Computed values

a tetragonal BaPt2Al2(101) slab in I4/mmm (8.0 Å thick) was studied in GGA-PBEsol (remark: doubtful), where its DOS near E_F (about ±0.2 eV) equals 0.662 states/eV per atom.
orthorhombic Ti2TaSi6 in C222 was studied in GGA-PBEsol, where its mean atomic volume equals 14.0 Å^3/atom.
Within r2SCAN meta-GGA, P on the Se site in tetragonal ZrGaSe in P4/nmm (1 out of 8) is found to have a ΔE_sub of 0.70 eV.
Within TM, tetragonal Ag8As in I4/mmm is found to have a DOS near E_F (about ±0.4 eV) of 0.301 states/eV per atom.
tetragonal Zr4GaC in P4/mcc was studied in MACE-MPA-0 (machine-learned potential), where its arithmetic mean of the Voigt and Reuss shear moduli equals 38.51 GPa, its isotropic Young's modulus in the Voigt–Reuss–Hill (VRH) scheme equals 103.7 GPa, its elastic constant C11 equals 170.9 GPa, its elastic constant C12 equals 100.6 GPa, its elastic constant C13 equals 73.53 GPa and its elastic constant C33 equals 179.1 GPa.
Within r²SCAN+rVV10, the (101) surface of Ti5Fe4Ga in P4/mmm (5.7 Å film) is found to have an electron work function of 3.95 eV.
A neutral Al vacancy defect (site 1 of 2) in defect chalcopyrite cadmium aluminum sulfide in I-4 (35-atom supercell) was studied in GGA-PBEsol, where its average outward displacement of the defect's nearest neighbors equals -0.517 Å and its largest host-atom relaxation distance equals 0.793 Å.
Within GGA-PBEsol, a (110) thin film of Pt8Pd (around 12 Å thick, {100} surface in the parent cubic setting, substitutional Ir on the outermost Pt sites) is found to have a mean nearest-neighbour (NN) spacing of 2.691 Å, a geometric thickness (center to center of the outermost atoms) of 9.565 Å and a first-neighbor distance from a substitutional site to the film's host atoms of 2.651 Å.
Measurements on undoped HgO (Pnma) find a band gap of 1.9 eV (powder). Within HSE06 hybrid DFT, Pd substituting for Hg in HgO in P3221 (1 in 12) is found to have a calculated width of the largest electronic gap close to E_F of 1.632 eV and a calculated E_gap (HOMO-LUMO) of 1.632 eV.
Within r2SCAN meta-GGA, Zn substituting for Mg in Mg3Y3PtPd2 in P31m (1 in 9) is found to have a DOS near E_F (about ±0.4 eV) of 0.678 states/eV per atom.
Within PET-MAD-S 1.6 (machine-learned potential), orthorhombic Cu4Zn2SiGeS4Te4 in Amm2 is found to have a v_t (polycrystal) of 2.337 km s⁻¹ and a Debye temperature derived from elastic moduli of 276.1 K.
Cd2HgZnS4 in I-42m was studied in GGA-PBEsol, where its elastic constant C33 equals 80.88 GPa, its elastic constant C44 equals 29.51 GPa, its highest Γ-point phonon frequency of the simulation cell equals 302.2 cm-1, its ν_H equals 0.357, its aggregate compressional wave velocity V_P equals 4.110 km s⁻¹ and its v_t (polycrystal) equals 1.935 km s⁻¹.
Within HSE06 hybrid DFT, a monoclinic lutetium orthoniobate(001) slab in C2/m (13.5 Å thick) is found to have a calculated electronic band gap of 4.78 eV.
Within GGA-PBEsol, Sr2ZrTaO6 in P-1 is found to have a DOS near E_F (about ±0.4 eV) of 0.219 states/eV per atom.
a monoclinic ordered Sc0.5Ga0.5N(010) slab in C2/m (6.2 Å thick) was studied in r²SCAN+rVV10 (remark: doubtful: the cells may differ in a second way, such as a distortion that only some of them made, so their differences needn't come from the stated change), where its calculated electronic band gap equals 1.03 eV.
Ir substituting for Bi in Bi2Ge3O9 in P63/m (1 in 4) was studied in HSE06 hybrid DFT, where its a equals 6.843 Å, its c-axis length equals 10.07 Å, its average distance from the dopant site to its 3 nearest neighbors equals 1.955 Å and its relative variation of the volume per atom equals -5.243 %.